DFT results

Crystal	Space group	Case	Method	Result	observed
SnGeSiN₄	Pm	-	PBE	a-axis lattice constant 8.203 Å; unit-cell edge length b 3.146 Å; length of lattice vector c 8.267 Å	-
SnSb₂Se₂Te₂	R3m	substitutional lead impurity at the antimony site (3-fold site), 12.5% Pb doping	r2SCAN+rVV10	a-axis lattice constant 4.187 Å; average nearest-neighbor distance at the 3-coordinate dopant site 2.960 Å; lattice volume change on a per-atom basis -0.178 %	-
InGa₃Se₂S₂	P3m1	-	PBE+D3(BJ)	a-axis lattice constant 3.755 Å; length of lattice vector c 15.98 Å	-
half-Heusler NbFeSb	-	-	r2SCAN	a-axis lattice constant 5.925 Å; calculated density 8.640 g/cm^3; mean NN distance 2.565 Å; minimum atomic pair distance r_min 2.565 Å	a = 5.95 Å (half-Heusler, ceramic)